Calculated properties

| Crystal | Space group | experiment | Method | Maximum spin magnetic moment on a single atom [Bohr magnetons] |
|---|---|---|---|---|
| ilmenite-type MnGeO3 | R-3, rhombohedral | ordered moment 4.6 μB (for Mn, 4.2 K, time-of-flight neutron powder diffraction) | DFT-PBE | 4.796 |